Relaxed structures from a DFT study of interstitial P in Bi2Se3 (R-3m)

They can include metastable forms and reference structures, such as a clean host or a free molecule. Learned potentials proposed many of the starting structures, and made any amorphous part.

A periodic cell (Bi20PSe30, charge +5), relaxed in r2SCAN+rVV10:
51
Lattice="-10.3616 3.5894 0 -4.1447 -4.7858 -9.76 -6.217 -5.9823 9.76" pbc="T T T"
Bi -12.525 -2.453 -7.911
Bi -8.466 -2.453 -7.791
Se -10.484 -3.631 -6.352
Se -14.512 -3.689 -6.319
Se -12.208 -0.211 -6.257
Se -6.816 -3.941 -5.826
Bi -4.145 -2.308 -5.664
Se -8.046 -4.729 -3.88
Se -16.503 -4.877 -3.571
Se -10.321 -1.242 -3.553
Se -12.427 -4.826 -3.544
Se -14.469 -1.259 -3.507
Se -6.139 -1.203 -3.495
Bi -10.382 -6.068 -2.211
Bi -18.649 -6.083 -2.12
Bi -6.103 -5.987 -2.08
Bi -10.301 1.062 -2.082
Bi -14.552 -5.999 -2.003
Bi -8.24 -2.4 -2
Bi -12.332 -2.464 -1.895
Bi -4.151 -2.418 -1.764
Se -10.319 -3.686 -0.159
Se -8.313 -0.053 -0.19
Se -12.068 -7.308 -0.141
Se -6.234 -3.659 -0.086
Se -14.547 -3.605 -0.115
Se -4.077 0.002 -0.093
Se -16.533 -7.249 -0.007
Se -12.377 0.05 -0.024
Se -10.4 -10.522 0.059
Se -8.523 -7.381 0.089
P -10.341 -8.42 0.952
Bi -12.43 -4.773 1.838
Bi -14.515 -1.293 1.837
Bi -10.347 -1.278 1.838
Bi -6.213 -1.271 1.836
Bi -16.537 -4.825 1.914
Bi -8.225 -4.79 1.907
Bi -2.17 -1.352 2.029
Se -14.475 -6.005 3.42
Se -6.199 -6.013 3.444
Se -4.221 -2.53 3.44
Se -12.428 -2.44 3.38
Se -8.242 -2.399 3.402
Se -10.351 -5.594 3.542
Se -8.415 -7.328 6.125
Se -6.207 -3.695 6.107
Se -14.472 -3.659 6.165
Se -10.365 -3.547 6.185
Bi -8.379 -4.862 7.583
Bi -12.388 -4.769 7.803

A periodic cell (Bi20PSe30, charge +5), relaxed in HSE06 with forces of up to 0.11 eV/Å left:
51
Lattice="-10.3616 3.5894 0 -4.1447 -4.7858 -9.76 -6.217 -5.9823 9.76" pbc="T T T"
Bi -12.43 -2.608 -7.936
Bi -8.31 -2.448 -7.833
Se -14.455 -3.577 -6.278
Se -10.364 -3.631 -6.306
Se -6.19 -3.544 -6.333
Se -12.463 0.275 -6.174
Se -8.282 -4.791 -3.552
Se -16.623 -4.81 -3.539
Se -12.459 -4.76 -3.505
Se -14.532 -1.235 -3.474
Se -10.329 -1.201 -3.458
Se -6.25 -1.236 -3.453
Bi -18.68 -5.952 -1.95
Bi -10.383 -5.958 -1.975
Bi -6.307 -6.014 -2.033
Bi -14.561 -5.946 -2.044
Bi -8.308 -2.481 -1.99
Bi -12.459 -2.376 -2.022
Bi -4.341 -2.484 -1.853
Bi -10.119 1.118 -1.887
Se -8.294 -7.178 -0.065
Se -10.364 -10.755 0.015
Se -16.596 -7.169 -0.008
Se -12.424 -7.167 -0.029
Se -6.196 -3.63 -0.025
Se -4.121 -0.034 -0.024
Se -14.456 -3.611 0.116
Se -10.354 -3.584 0.067
Se -12.504 -0.048 0.116
Se -8.283 0.047 0.054
Bi -10.484 -8.463 1.67
Bi -16.528 -4.897 1.69
Bi -8.328 -4.639 1.72
Bi -12.641 -4.662 1.874
Bi -14.306 -1.023 1.879
Bi -10.332 -1.222 2.029
Bi -6.098 -1.227 1.996
Bi -2.015 -1.158 1.961
Se -14.57 -5.978 3.389
Se -8.243 -2.419 3.448
Se -12.454 -2.377 3.488
Se -4.065 -2.347 3.527
Se -10.085 -6.091 3.582
Se -6.447 -6.142 3.604
P -8.269 -7.174 4.227
Se -14.479 -3.665 6.321
Se -10.359 -3.556 6.262
Se -6.24 -3.536 6.287
Se -8.276 -7.196 6.433
Bi -12.329 -4.812 7.823
Bi -8.302 -4.555 7.897

A periodic cell (Bi20PSe30, charge +4, net moment 1 μB), relaxed in HSE06:
51
Lattice="-10.3616 3.5894 0 -4.1447 -4.7858 -9.76 -6.217 -5.9823 9.76" pbc="T T T"
Se -14.503 -1.198 -9.75
Bi -12.421 -2.551 -7.883
Bi -8.303 -2.432 -7.828
Se -14.466 -3.574 -6.274
Se -10.352 -3.617 -6.289
Se -6.19 -3.551 -6.33
Se -12.447 0.183 -6.275
Se -16.618 -4.805 -3.52
Se -12.456 -4.77 -3.506
Se -8.278 -4.79 -3.529
Se -14.533 -1.22 -3.469
Se -10.333 -1.205 -3.46
Se -6.239 -1.227 -3.456
Bi -10.375 -5.959 -1.974
Bi -6.282 -6.007 -2.004
Bi -14.548 -5.948 -2.021
Bi -8.303 -2.452 -1.975
Bi -12.458 -2.382 -2.016
Bi -18.675 -5.961 -1.947
Bi -4.318 -2.467 -1.844
Bi -10.136 1.108 -1.849
Se -8.297 -7.178 -0.063
Se -16.594 -7.174 -0.01
Se -12.436 -7.166 -0.03
Se -10.362 -3.577 0.04
Se -6.191 -3.615 -0.02
Se -4.132 -0.031 -0.006
Se -14.454 -3.607 0.069
Se -12.508 -0.057 0.102
Se -8.276 0.037 0.057
Bi -10.459 -8.449 1.703
Bi -16.52 -4.881 1.692
Bi -8.345 -4.659 1.731
Bi -12.579 -4.677 1.89
Bi -14.329 -1.059 1.879
Bi -10.327 -1.206 2.008
Bi -6.117 -1.216 1.997
Bi -2.023 -1.165 1.954
Se -14.546 -5.964 3.389
Se -8.259 -2.419 3.447
Se -10.194 -6.036 3.481
Se -12.441 -2.379 3.481
Se -4.075 -2.364 3.511
Se -6.432 -6.125 3.551
P -8.294 -7.176 4.207
Se -14.495 -3.666 6.335
Se -10.362 -3.572 6.276
Se -6.245 -3.552 6.296
Se -8.256 -7.207 6.459
Bi -12.346 -4.811 7.828
Bi -8.302 -4.585 7.909

A periodic cell (Bi20PSe30, charge +3), relaxed in HSE06:
51
Lattice="-10.3616 3.5894 0 -4.1447 -4.7858 -9.76 -6.217 -5.9823 9.76" pbc="T T T"
Bi -8.266 -2.461 -7.849
Bi -12.383 -2.346 -7.843
Se -10.334 -3.587 -6.31
Se -6.185 -3.588 -6.312
Se -14.496 -3.498 -6.316
Se -12.382 0.047 -6.323
Se -14.508 -1.237 -3.567
Se -12.446 -4.809 -3.54
Se -8.315 -4.765 -3.512
Se -10.402 -1.197 -3.545
Se -6.228 -1.184 -3.532
Se -16.617 -4.803 -3.444
Bi -12.498 -2.406 -2.073
Bi -14.501 -5.969 -2.002
Bi -6.242 -5.968 -1.998
Bi -8.344 -2.369 -2.043
Bi -4.177 -2.403 -2.043
Bi -10.507 1.182 -1.983
Bi -10.371 -5.941 -1.943
Bi -18.642 -5.867 -1.735
Se -12.37 0.06 -0.153
Se -14.505 -3.616 -0.115
Se -6.265 -3.559 -0.085
Se -4.184 -0.008 -0.144
Se -16.554 -7.175 0.002
Se -12.418 -7.152 -0.026
Se -8.262 -7.138 -0.009
Se -10.336 -3.583 0.062
Se -8.389 0 0.056
Bi -14.538 -1.093 1.491
Bi -16.523 -4.918 1.829
Bi -12.516 -4.931 1.83
Bi -8.481 -4.612 1.836
Bi -10.223 -1.007 1.833
Bi -10.328 -8.366 1.91
Bi -6.195 -1.17 1.911
Bi -2.021 -1.163 1.921
Se -5.956 -5.953 3.348
Se -4.127 -2.46 3.318
Se -14.51 -6.078 3.418
Se -10.396 -5.94 3.404
Se -12.712 -2.411 3.403
Se -8.304 -2.292 3.426
P -14.508 -1.845 4.676
Se -8.311 -7.171 6.223
Se -10.324 -3.647 6.238
Se -6.168 -3.564 6.342
Se -14.495 -3.497 6.259
Bi -12.22 -4.834 7.788
Bi -8.224 -4.799 7.803
Se -16.574 -2.404 9.737

A periodic cell (Bi20PSe30, charge +2, net moment 1 μB), relaxed in HSE06:
51
Lattice="-10.3616 3.5894 0 -4.1447 -4.7858 -9.76 -6.217 -5.9823 9.76" pbc="T T T"
Bi -12.409 -2.359 -7.859
Bi -8.265 -2.445 -7.861
Se -10.344 -3.576 -6.328
Se -6.185 -3.574 -6.324
Se -14.501 -3.515 -6.314
Se -12.383 0.041 -6.339
Se -16.604 -4.785 -3.452
Se -12.438 -4.801 -3.522
Se -8.304 -4.779 -3.511
Se -14.487 -1.214 -3.548
Se -10.393 -1.195 -3.527
Se -6.209 -1.189 -3.533
Bi -14.509 -5.972 -2.007
Bi -6.23 -5.965 -2
Bi -12.471 -2.402 -2.045
Bi -8.327 -2.366 -2.038
Bi -4.148 -2.386 -2.037
Bi -10.362 -5.948 -1.942
Bi -10.439 1.169 -1.931
Bi -18.663 -5.893 -1.779
Se -14.501 -3.6 -0.097
Se -6.255 -3.547 -0.082
Se -12.383 0.047 -0.106
Se -4.179 -0.018 -0.079
Se -16.56 -7.176 -0.015
Se -8.261 -7.155 -0.031
Se -12.411 -7.148 -0.025
Se -10.321 -3.575 0.014
Se -8.388 0.002 0.01
Bi -14.515 -1.073 1.501
Bi -16.523 -4.908 1.823
Bi -12.489 -4.907 1.814
Bi -8.435 -4.614 1.835
Bi -10.327 -8.364 1.896
Bi -6.201 -1.161 1.896
Bi -2.04 -1.156 1.908
Bi -10.279 -1.048 1.875
Se -6.002 -5.967 3.339
Se -4.137 -2.424 3.321
Se -14.489 -6.046 3.406
Se -10.369 -5.929 3.388
Se -12.683 -2.398 3.383
Se -8.318 -2.314 3.428
P -14.526 -1.908 4.646
Se -8.284 -7.158 6.246
Se -14.523 -3.574 6.297
Se -10.362 -3.623 6.256
Se -6.198 -3.571 6.332
Bi -12.305 -4.856 7.822
Bi -8.266 -4.786 7.785
Se -6.215 -5.971 9.731

A periodic cell (Bi20PSe30, charge +1), relaxed in HSE06:
51
Lattice="-10.3616 3.5894 0 -4.1447 -4.7858 -9.76 -6.217 -5.9823 9.76" pbc="T T T"
Bi -8.267 -2.406 -7.755
Bi -12.39 -2.41 -7.748
Se -14.44 -3.593 -6.237
Se -10.422 -3.6 -6.245
Se -12.371 -0.011 -6.204
Se -6.007 -3.675 -6.104
Se -16.302 -4.63 -3.479
Se -8.309 -4.772 -3.407
Se -12.498 -4.729 -3.355
Se -14.511 -1.159 -3.371
Se -10.404 -1.219 -3.391
Se -6.231 -1.171 -3.351
Bi -10.435 -5.906 -1.869
Bi -6.211 -5.948 -1.911
Bi -8.319 -2.387 -1.852
Bi -10.423 1.165 -1.907
Bi -14.506 -5.972 -1.786
Bi -12.474 -2.357 -1.825
Bi -4.17 -2.362 -1.837
P -18.703 -6.023 -0.995
Se -10.271 -10.554 -0.204
Se -8.365 -7.476 -0.222
Se -12.419 -7.193 0.105
Se -14.521 -3.568 0.095
Se -10.385 -3.574 0.076
Se -6.248 -3.564 0.057
Se -12.456 0.039 0.083
Se -8.33 -0.008 0.101
Se -4.149 0.008 0.109
Se -16.306 -7.284 0.29
Bi -14.503 -1.192 1.897
Bi -10.41 -1.185 1.923
Bi -6.233 -1.164 1.891
Bi -16.537 -4.845 2.018
Bi -12.451 -4.792 1.971
Bi -8.313 -4.745 2.006
Bi -10.363 -8.387 2.127
Bi -2.024 -1.183 2.098
Se -8.346 -2.432 3.429
Se -14.507 -5.963 3.524
Se -10.355 -5.963 3.546
Se -6.211 -5.93 3.49
Se -12.487 -2.372 3.486
Se -4.09 -2.321 3.489
Bi -14.685 -1.116 6.083
Se -6.747 -3.282 6.184
Se -14.551 -3.931 6.274
Se -8.327 -7.184 6.353
Se -10.521 -3.538 6.383
Bi -8.415 -4.729 7.854
Bi -12.463 -4.787 7.963

A periodic cell (Bi20PSe30, net moment 1 μB), relaxed in HSE06:
51
Lattice="-10.3616 3.5894 0 -4.1447 -4.7858 -9.76 -6.217 -5.9823 9.76" pbc="T T T"
Bi -12.474 -2.482 -7.875
Bi -8.35 -2.411 -7.822
Se -14.514 -3.61 -6.315
Se -10.408 -3.614 -6.314
Se -6.257 -3.589 -6.319
Se -12.551 -0.144 -6.347
Se -16.632 -4.819 -3.458
Se -12.492 -4.813 -3.452
Se -6.238 -1.283 -3.46
Se -10.405 -1.248 -3.451
Se -8.378 -4.848 -3.449
Se -14.597 -1.218 -3.437
Bi -8.322 -2.437 -1.954
Bi -18.69 -5.995 -1.881
Bi -14.58 -5.991 -1.944
Bi -10.442 -5.984 -1.886
Bi -6.297 -6.015 -1.928
Bi -12.495 -2.424 -1.94
Bi -4.197 -2.423 -1.928
Bi -10.339 1.144 -1.919
Se -16.618 -7.253 -0.059
Se -8.268 -0.074 -0.057
Se -12.505 -7.201 0.015
Se -8.357 -7.224 -0.008
Se -14.629 -3.589 -0.002
Se -10.466 -3.569 -0.031
Se -6.26 -3.647 0.024
Se -12.361 0.012 -0.043
Se -4.154 -0.043 0.045
Bi -14.362 -1.125 1.723
Bi -10.446 -8.397 1.88
Bi -12.559 -4.773 1.891
Bi -8.483 -4.777 1.943
Bi -10.318 -1.222 1.916
Bi -6.191 -1.241 1.91
Bi -2.053 -1.165 1.894
Bi -16.747 -4.895 1.96
Se -10.54 -5.971 3.418
Se -4.065 -2.375 3.361
Se -12.368 -2.35 3.372
Se -14.578 -5.978 3.456
Se -8.284 -2.423 3.469
P -7.158 -6.476 3.567
Se -15.622 -1.946 4.033
Se -8.298 -7.212 6.312
Se -10.39 -3.602 6.326
Se -14.462 -3.668 6.377
Se -6.302 -3.576 6.386
Bi -12.442 -4.837 7.885
Bi -8.349 -4.779 7.87
Se -6.216 -5.978 9.729

A periodic cell (Bi20PSe30, charge -1), relaxed in HSE06:
51
Lattice="-10.3616 3.5894 0 -4.1447 -4.7858 -9.76 -6.217 -5.9823 9.76" pbc="T T T"
Bi -12.475 -2.459 -7.881
Bi -8.362 -2.379 -7.824
Se -12.554 -0.126 -6.358
Se -14.501 -3.618 -6.333
Se -10.416 -3.602 -6.317
Se -6.268 -3.586 -6.328
Se -16.614 -4.803 -3.47
Se -12.487 -4.808 -3.456
Se -10.405 -1.238 -3.46
Se -8.385 -4.846 -3.449
Se -6.236 -1.277 -3.442
Se -14.633 -1.188 -3.433
Bi -18.686 -6.014 -1.909
Bi -14.577 -5.99 -1.947
Bi -10.451 -5.991 -1.9
Bi -6.284 -6.005 -1.933
Bi -12.484 -2.409 -1.931
Bi -8.331 -2.436 -1.946
Bi -4.211 -2.426 -1.872
Bi -10.37 1.136 -1.9
Se -16.611 -7.254 -0.078
Se -10.51 -3.55 -0.085
Se -12.328 0.02 -0.053
Se -12.508 -7.191 0.015
Se -8.381 -7.238 -0.036
Se -6.296 -3.656 0.05
Se -14.619 -3.586 -0.014
Se -8.25 -0.084 -0.046
Se -4.153 -0.036 0.069
Bi -14.375 -1.122 1.779
Bi -10.45 -8.393 1.883
Bi -16.779 -4.799 1.946
Bi -12.549 -4.781 1.89
Bi -8.42 -4.85 1.932
Bi -10.299 -1.249 1.902
Bi -6.198 -1.243 1.918
Bi -2.05 -1.163 1.886
Se -10.535 -5.999 3.415
Se -14.595 -5.948 3.439
Se -4.046 -2.358 3.377
Se -12.346 -2.349 3.369
Se -8.269 -2.451 3.455
P -7.161 -6.455 3.6
Se -15.536 -1.997 4.027
Se -10.383 -3.614 6.323
Se -8.357 -7.248 6.386
Se -14.449 -3.688 6.383
Se -6.313 -3.602 6.372
Bi -12.448 -4.832 7.894
Bi -8.36 -4.8 7.868
Se -16.563 -2.386 9.712

A periodic cell (Bi20PSe30, charge -3), relaxed in HSE06:
51
Lattice="-10.3616 3.5894 0 -4.1447 -4.7858 -9.76 -6.217 -5.9823 9.76" pbc="T T T"
Bi -12.387 -2.6 -7.991
Bi -8.287 -2.352 -7.825
Se -14.476 -3.692 -6.429
Se -10.358 -3.697 -6.377
Se -6.221 -3.567 -6.268
Se -12.455 -0.561 -6.343
Se -8.448 -4.857 -3.587
Se -16.575 -4.816 -3.517
Se -12.495 -4.759 -3.489
Se -10.361 -1.16 -3.48
Se -6.16 -1.249 -3.452
Se -14.515 -1.124 -3.475
Bi -18.611 -5.963 -1.961
Bi -10.364 -5.988 -1.958
Bi -6.264 -5.981 -2.025
Bi -12.441 -2.39 -1.953
Bi -8.333 -2.443 -2.022
Bi -14.493 -5.951 -1.911
Bi -10.286 1.236 -1.856
Bi -4.224 -2.432 -1.833
Se -8.324 -7.161 -0.188
Se -14.674 -3.464 -0.201
Se -16.569 -7.205 -0.056
Se -6.285 -3.653 -0.076
Se -10.421 -3.642 -0.09
Se -8.198 -0.228 -0.137
Se -12.205 0.061 -0.101
Se -20.613 -7.139 -0.02
Se -12.496 -7.105 0.027
Se -4.137 0.009 0.067
Bi -14.364 -1.033 1.704
Bi -12.704 -4.684 1.816
Bi -10.285 -1.326 1.848
Bi -6.192 -1.308 1.91
Bi -1.964 -1.1 1.885
Bi -10.184 -8.231 2.189
Bi -8.309 -5.029 2.163
Bi -16.849 -4.686 2.174
Se -5.737 -5.71 3.348
Se -12.436 -2.28 3.313
Se -10.887 -5.692 3.427
Se -4.015 -2.356 3.362
Se -14.629 -5.925 3.483
Se -8.251 -2.425 3.501
P -8.32 -7.162 3.658
Se -6.268 -3.666 6.333
Se -14.382 -3.599 6.253
Se -10.274 -3.604 6.364
Se -8.265 -7.149 6.554
Bi -12.398 -4.745 7.821
Bi -8.257 -4.76 8.002

A periodic cell (Bi20PSe30, charge -2, net moment 1 μB), relaxed in HSE06:
51
Lattice="-10.3616 3.5894 0 -4.1447 -4.7858 -9.76 -6.217 -5.9823 9.76" pbc="T T T"
Bi -12.405 -2.602 -8.002
Bi -8.292 -2.373 -7.853
Se -14.488 -3.693 -6.423
Se -10.357 -3.686 -6.381
Se -6.22 -3.587 -6.263
Se -12.466 -0.584 -6.313
Se -8.437 -4.863 -3.567
Se -16.567 -4.823 -3.493
Se -12.473 -4.767 -3.47
Se -14.558 -1.187 -3.472
Se -10.37 -1.189 -3.505
Se -6.2 -1.24 -3.482
Bi -6.286 -6.007 -1.981
Bi -8.345 -2.442 -2.032
Bi -18.617 -5.956 -1.907
Bi -10.351 -5.987 -1.92
Bi -14.491 -5.939 -1.902
Bi -4.277 -2.466 -1.897
Bi -12.45 -2.399 -1.935
Bi -10.255 1.202 -1.927
Se -14.678 -3.473 -0.169
Se -8.239 -0.178 -0.193
Se -8.33 -7.162 -0.079
Se -10.405 -3.645 -0.072
Se -6.258 -3.613 -0.1
Se -12.216 0.091 -0.142
Se -20.64 -7.151 -0.036
Se -16.559 -7.198 -0.021
Se -12.458 -7.193 0.019
Se -4.128 0.003 0.034
Bi -14.354 -1.027 1.684
Bi -12.68 -4.676 1.789
Bi -10.293 -1.296 1.822
Bi -6.17 -1.268 1.892
Bi -1.96 -1.114 1.853
Bi -10.226 -8.251 2.277
Bi -8.283 -4.985 2.261
Bi -16.817 -4.727 2.276
Se -12.43 -2.297 3.293
Se -10.899 -5.687 3.442
Se -5.718 -5.683 3.356
Se -4.035 -2.343 3.35
Se -14.589 -5.936 3.484
Se -8.253 -2.406 3.49
P -8.309 -7.159 3.816
Se -8.28 -7.165 6.323
Se -14.365 -3.566 6.263
Se -10.292 -3.563 6.33
Se -6.232 -3.639 6.323
Bi -12.39 -4.741 7.819
Bi -8.255 -4.704 7.927

A periodic cell (Bi20PSe30, charge +5), relaxed in DD-RSH-CAM:
51
Lattice="-10.3616 3.5894 0 -4.1447 -4.7858 -9.76 -6.217 -5.9823 9.76" pbc="T T T"
Se -4.152 -4.781 -9.745
Bi -12.424 -2.595 -7.928
Bi -8.316 -2.453 -7.818
Se -14.45 -3.568 -6.268
Se -10.369 -3.629 -6.288
Se -6.183 -3.542 -6.331
Se -12.46 0.252 -6.172
Se -16.626 -4.812 -3.556
Se -8.282 -4.791 -3.568
Se -12.457 -4.76 -3.515
Se -14.538 -1.232 -3.474
Se -10.331 -1.201 -3.466
Se -6.248 -1.242 -3.456
Bi -14.56 -5.948 -2.054
Bi -18.679 -5.952 -1.957
Bi -10.374 -5.951 -1.983
Bi -6.311 -6.016 -2.038
Bi -8.311 -2.48 -1.999
Bi -12.454 -2.373 -2.027
Bi -10.125 1.113 -1.88
Bi -4.333 -2.477 -1.849
Se -8.291 -7.172 -0.065
Se -16.591 -7.178 -0.011
Se -12.427 -7.159 -0.018
Se -6.2 -3.629 -0.023
Se -4.124 -0.033 -0.018
Se -14.457 -3.611 0.108
Se -10.36 -3.572 0.06
Se -12.496 -0.05 0.112
Se -8.276 0.035 0.055
Bi -10.463 -8.453 1.684
Bi -16.537 -4.889 1.688
Bi -8.329 -4.646 1.719
Bi -12.621 -4.657 1.877
Bi -14.315 -1.033 1.879
Bi -10.334 -1.219 2.035
Bi -6.098 -1.226 2.005
Bi -2.021 -1.167 1.969
Se -14.567 -5.97 3.378
Se -12.456 -2.373 3.498
Se -8.241 -2.423 3.452
Se -4.069 -2.358 3.541
Se -10.099 -6.084 3.585
Se -6.447 -6.131 3.596
P -8.273 -7.178 4.223
Se -10.361 -3.561 6.247
Se -14.479 -3.662 6.325
Se -6.244 -3.541 6.286
Se -8.271 -7.192 6.442
Bi -12.326 -4.816 7.814
Bi -8.312 -4.56 7.894

A periodic cell (Bi20PSe30, charge +4, net moment 1 μB), relaxed in DD-RSH-CAM:
51
Lattice="-10.3616 3.5894 0 -4.1447 -4.7858 -9.76 -6.217 -5.9823 9.76" pbc="T T T"
Se -14.504 -1.203 -9.75
Bi -12.42 -2.542 -7.877
Bi -8.304 -2.431 -7.821
Se -14.464 -3.569 -6.26
Se -10.354 -3.615 -6.273
Se -6.187 -3.55 -6.318
Se -12.446 0.182 -6.266
Se -16.619 -4.808 -3.537
Se -12.457 -4.769 -3.521
Se -8.281 -4.792 -3.545
Se -14.534 -1.218 -3.481
Se -10.333 -1.204 -3.474
Se -6.236 -1.23 -3.468
Bi -18.675 -5.964 -1.955
Bi -10.375 -5.956 -1.982
Bi -6.28 -6.008 -2.012
Bi -14.547 -5.949 -2.028
Bi -8.303 -2.451 -1.982
Bi -12.456 -2.38 -2.022
Bi -4.314 -2.466 -1.843
Bi -10.14 1.104 -1.844
Se -8.298 -7.175 -0.064
Se -16.592 -7.179 -0.013
Se -12.439 -7.159 -0.026
Se -10.367 -3.572 0.037
Se -6.193 -3.616 -0.02
Se -4.134 -0.031 -0.003
Se -14.455 -3.603 0.064
Se -12.502 -0.057 0.101
Se -8.271 0.027 0.056
Bi -10.456 -8.446 1.708
Bi -16.52 -4.875 1.693
Bi -8.342 -4.661 1.734
Bi -12.57 -4.679 1.896
Bi -14.341 -1.068 1.884
Bi -10.329 -1.204 2.012
Bi -6.12 -1.215 2.005
Bi -2.026 -1.17 1.96
Se -14.547 -5.96 3.397
Se -6.423 -6.116 3.548
Se -10.196 -6.037 3.491
Se -12.443 -2.378 3.493
Se -8.26 -2.42 3.461
Se -4.077 -2.37 3.525
P -8.289 -7.173 4.213
Se -14.497 -3.668 6.326
Se -10.361 -3.576 6.262
Se -6.247 -3.556 6.285
Se -8.254 -7.204 6.467
Bi -12.348 -4.812 7.823
Bi -8.305 -4.587 7.909

A periodic cell (Bi20PSe30, charge +3), relaxed in DD-RSH-CAM:
51
Lattice="-10.3616 3.5894 0 -4.1447 -4.7858 -9.76 -6.217 -5.9823 9.76" pbc="T T T"
Bi -8.263 -2.458 -7.842
Bi -12.384 -2.347 -7.834
Se -10.332 -3.586 -6.294
Se -6.184 -3.589 -6.293
Se -14.497 -3.501 -6.302
Se -12.382 0.053 -6.308
Se -12.446 -4.812 -3.556
Se -14.511 -1.237 -3.582
Se -10.403 -1.195 -3.561
Se -16.622 -4.807 -3.453
Se -8.316 -4.765 -3.526
Se -6.23 -1.184 -3.55
Bi -12.495 -2.408 -2.081
Bi -8.343 -2.366 -2.051
Bi -4.178 -2.401 -2.05
Bi -14.5 -5.977 -2.011
Bi -6.244 -5.966 -2.004
Bi -10.495 1.183 -1.986
Bi -10.37 -5.941 -1.948
Bi -18.643 -5.87 -1.728
Se -12.37 0.059 -0.154
Se -14.505 -3.616 -0.119
Se -6.271 -3.555 -0.09
Se -4.178 -0.011 -0.14
Se -16.551 -7.18 0.003
Se -12.418 -7.155 -0.03
Se -8.264 -7.134 -0.006
Se -10.361 3.576 -0.018
Se -10.338 -3.582 0.058
Se -8.383 0 0.058
Bi -14.538 -1.095 1.484
Bi -16.525 -4.91 1.835
Bi -12.513 -4.927 1.832
Bi -8.469 -4.615 1.845
Bi -10.232 -1.015 1.84
Bi -10.33 -8.365 1.919
Bi -6.197 -1.171 1.917
Bi -2.025 -1.165 1.929
Se -4.128 -2.469 3.332
Se -14.51 -6.07 3.429
Se -10.392 -5.936 3.418
Se -5.963 -5.95 3.351
Se -12.708 -2.406 3.398
Se -8.305 -2.293 3.441
P -14.507 -1.828 4.681
Se -8.307 -7.176 6.213
Se -10.328 -3.65 6.221
Se -6.165 -3.567 6.333
Se -14.489 -3.498 6.259
Bi -12.229 -4.835 7.784
Bi -8.228 -4.801 7.797

A periodic cell (Bi20PSe30, charge +2, net moment 1 μB), relaxed in DD-RSH-CAM with forces of up to 0.13 eV/Å left:
51
Lattice="-10.3616 3.5894 0 -4.1447 -4.7858 -9.76 -6.217 -5.9823 9.76" pbc="T T T"
Bi -12.407 -2.366 -7.851
Bi -8.262 -2.445 -7.853
Se -10.343 -3.575 -6.315
Se -6.184 -3.575 -6.306
Se -14.504 -3.521 -6.308
Se -12.381 0.043 -6.329
Se -14.494 -1.208 -3.56
Se -16.608 -4.794 -3.455
Se -12.441 -4.808 -3.537
Se -8.306 -4.776 -3.518
Se -10.399 -1.187 -3.54
Se -6.217 -1.184 -3.547
Bi -12.469 -2.406 -2.054
Bi -14.509 -5.977 -2.011
Bi -6.233 -5.966 -2.007
Bi -8.329 -2.358 -2.046
Bi -4.152 -2.378 -2.047
Bi -10.366 -5.948 -1.947
Bi -10.434 1.173 -1.931
Bi -18.662 -5.896 -1.764
Se -14.498 -3.598 -0.101
Se -6.259 -3.542 -0.095
Se -12.387 0.046 -0.112
Se -4.164 -0.017 -0.076
Se -16.561 -7.178 -0.008
Se -12.414 -7.152 -0.025
Se -8.264 -7.15 -0.025
Se -10.334 -3.573 0.001
Se -8.377 0.005 0.01
Bi -14.521 -1.074 1.483
Bi -16.525 -4.897 1.826
Bi -12.482 -4.906 1.816
Bi -8.416 -4.629 1.844
Bi -10.33 -8.363 1.908
Bi -6.2 -1.164 1.902
Bi -2.046 -1.158 1.916
Bi -10.283 -1.063 1.88
Se -6.02 -5.955 3.332
Se -4.139 -2.439 3.332
Se -14.49 -6.038 3.411
Se -10.359 -5.927 3.401
Se -12.673 -2.391 3.367
Se -8.312 -2.317 3.435
P -14.524 -1.903 4.654
Se -8.28 -7.156 6.239
Se -10.367 -3.623 6.247
Se -14.509 -3.58 6.31
Se -6.192 -3.575 6.328
Bi -12.308 -4.857 7.829
Bi -8.266 -4.783 7.779
Se -6.221 -5.972 9.738

A periodic cell (Bi20PSe30, charge +1), relaxed in DD-RSH-CAM with forces of up to 0.13 eV/Å left:
51
Lattice="-10.3616 3.5894 0 -4.1447 -4.7858 -9.76 -6.217 -5.9823 9.76" pbc="T T T"
Bi -12.396 -2.409 -7.741
Bi -8.259 -2.408 -7.747
Se -14.445 -3.582 -6.217
Se -10.412 -3.601 -6.241
Se -12.376 -0.01 -6.192
Se -6.032 -3.666 -6.104
Se -16.291 -4.627 -3.483
Se -8.301 -4.774 -3.412
Se -12.492 -4.727 -3.36
Se -14.512 -1.161 -3.39
Se -10.405 -1.222 -3.405
Se -6.228 -1.174 -3.359
Bi -10.426 -5.906 -1.874
Bi -6.207 -5.945 -1.907
Bi -8.319 -2.381 -1.863
Bi -10.43 1.164 -1.903
Bi -14.501 -5.971 -1.786
Bi -12.477 -2.353 -1.836
Bi -4.17 -2.367 -1.846
P -18.704 -6.038 -0.986
Se -10.286 -10.578 -0.175
Se -8.356 -7.478 -0.208
Se -12.41 -7.192 0.103
Se -14.522 -3.569 0.093
Se -10.382 -3.57 0.076
Se -6.25 -3.568 0.057
Se -12.461 0.047 0.081
Se -8.332 -0.001 0.099
Se -4.145 0.006 0.107
Se -16.322 -7.277 0.27
Bi -14.502 -1.186 1.895
Bi -10.412 -1.173 1.933
Bi -6.238 -1.171 1.906
Bi -16.538 -4.845 2.019
Bi -12.454 -4.796 1.974
Bi -8.313 -4.747 2.003
Bi -10.366 -8.38 2.13
Bi -2.027 -1.187 2.09
Se -8.351 -2.425 3.438
Se -14.504 -5.966 3.535
Se -6.207 -5.93 3.493
Se -12.49 -2.373 3.497
Se -4.1 -2.328 3.5
Se -10.354 -5.955 3.551
Bi -14.673 -1.117 6.06
Se -6.74 -3.278 6.174
Se -8.329 -7.184 6.34
Se -14.553 -3.935 6.274
Se -10.512 -3.54 6.38
Bi -8.406 -4.734 7.847
Bi -12.461 -4.787 7.96
